| Crystal | Symmetry | System | Functional | Remark | Result | measured |
|---|---|---|---|---|---|---|
| SnSiO4 | Pmn21 | - | PBE+D3(BJ) | doubtful: it includes the strain energy of another functional's geometry | E_form -1.96 eV per atom | - |
| TiTaAl4 | Amm2 | Zn substituting for Al (site 4 of 4), 1 in 24 | PBEsol | - | substitutional energy 0.19 eV | - |
| MgSiO3 | C2/m | (100) slab, 15.6 Å thick | PBE | - | VBM depth below vacuum 6.54 eV | - |
| Pb2SeS | - | 2D slab | LDA | doubtful: it includes the strain energy of another functional's geometry | mixing enthalpy ΔH_mix with respect to PbSe and PbS in the same 2D structure 10.17 meV per atom | - |
| Cs2HgGeCl6 | Amm2 | - | PBEsol | - | density of electronic states g(E) within roughly 0.4 eV on either side of the Fermi level 0.051 states/eV per atom | - |
| Bi2O3 | R-3c | - | PBEsol | - | lattice parameter a 6.303 Å; length of lattice vector c 13.89 Å; density 9.715 g/cm^3; average distance from each atom to its closest neighbor 2.277 Å; shortest nearest-neighbor distance 2.277 Å | Bi2O3 (bismite, P21/c): density = 9 g/cm³ |
| WSeTe | Pm | neutral tungsten monovacancy (next to 5 Se and 1 Te), supercell size: 24 atoms | HSE06 | - | calculated width of the largest electronic gap close to E_F 0.460 eV; calculated energy separation between the highest filled and lowest empty states 0.460 eV | - |
| FeB-type TiB | - | (010) slab, 9.1 Å thick | LDA (VWN) | doubtful: it includes the strain energy of another functional's geometry | surface energy γ 3.70 J/m2 | - |
| Ni4AgCuSnSb | I-4m2 | - | LDA | - | density of electronic states g(E) within roughly 0.4 eV on either side of the Fermi level 0.536 states/eV per atom | - |
| CaBi2O6 | Pmn2_1 | - | r2SCAN | - | orientationally averaged effective hole mass (harmonic average) 3.308 m_0 | - |
| diamond cubic Si | Fd-3m | - | PBEsol | - | VRH shear modulus G 61.20 GPa; VRH Young's modulus 150.8 GPa; single-crystal elastic constant C11 156.1 GPa; single-crystal elastic constant C12 62.35 GPa; single-crystal elastic constant C44 73.15 GPa; ν (Hill average) 0.232 | shear modulus = 68.1 GPa (treated as isotropic solid), Young's modulus = 169 GPa (diamond, 298 K, in the (111) plane), C11 = 165 GPa (cubic, single crystal, 298 K), C12 = 64 GPa (cubic, single crystal, 298 K), C44 = 80 GPa (single crystal, 300 K), Poisson's ratio = 0.28 (cubic) |
| Li4NH | I4_1/a | (001) slab, 9.8 Å thick | rSCAN | - | VBM depth below vacuum 2.52 eV | - |
| L10 NiFe | P4/mmm | - | PBEsol | - | magnetic moment per atom 1.60 μB per atom | NiFe (alloy, Fm-3m): saturation moment per atom = 1.64 μB (magnetic induction) |
| columbite-type SnO2 | - | neutral oxygen monovacancy, supercell size: 48 atoms | BLYP | - | calculated width of the largest electronic gap close to E_F 1.174 eV; calculated energy separation between the highest filled and lowest empty states 1.174 eV | SnO2 (Pbcn): band gap = 3.74 eV (film, optical transmission) |
| Sc2InAlO6 | R3 | neutral indium monovacancy, supercell size: 40 atoms | r2SCAN+D3(BJ)-ATM | - | M_tot per cell 3 μ_B; highest spin moment of any atom 0.571 μ_B | - |
| LiBGeO4 | I-4 | Mg substituting for Li, under -1.2% of biaxial strain in the (001) plane, 1 in 8 | PET-OMAD-S (machine-learned potential) | - | substitutional energy -0.28 eV | - |
| CrCo | - | (110) surface slab, approximately 9 Å thick, {100} in cubic notation | PBEsol | - | lattice parameter a 3.455 Å; unit cell dimension b 3.491 Å; average distance from each atom to its closest neighbor 2.379 Å; thickness between the outermost atoms 6.753 Å | - |
| PtPdSi2 | Pmn2_1 | (100) slab, 7.1 Å thick | WC | - | density of electronic states g(E) within roughly 0.2 eV on either side of the Fermi level 0.380 states/eV per atom | - |
| K2Mg5Sn3 | I4/mmm | gold dopant on a magnesium site (14-fold site), 20% Au doping | PBEsol | - | lattice parameter a 5.062 Å; length of lattice vector c 21.71 Å; average bond length at the dopant site (14 nearest neighbors) 3.152 Å; relative change in mean atomic volume -1.863 % | - |
| WMoTe4 | Pmma | 2D slab, 2-layer-thick film | LDA | - | calculated E_g^dir 0.998 eV | - |
| InTe | Fm-3m | (001) surface, 12.6 Å film | PW91 | - | work function Φ 4.38 eV | - |
| GeSc2SeTe3 | Imm2 | (100) slab, 11.6 Å thick | r2SCAN | - | calculated E_g 0.76 eV | - |
| ZnGeN2 | R3m | with -0.8% equibiaxial strain parallel to (0001) in the ordered crystal's frame | PBEsol | - | lattice parameter a 3.158 Å; length of lattice vector c 15.84 Å | - |
| Al | Fm-3m | - | optB88-vdW | - | density of electronic states g(E) within roughly 0.4 eV on either side of the Fermi level 0.402 states/eV per atom; ħω_p (directional average) 12.43 eV; product of resistivity and electron mean free path, averaged over directions 5.056 10⁻¹⁶ Ω m² | plasma energy = 14.9 eV, product of resistivity and mean free path = 7.6 10⁻¹⁶ Ω m² (single crystal, by Fuchs' model, residual resistivity against thickness) |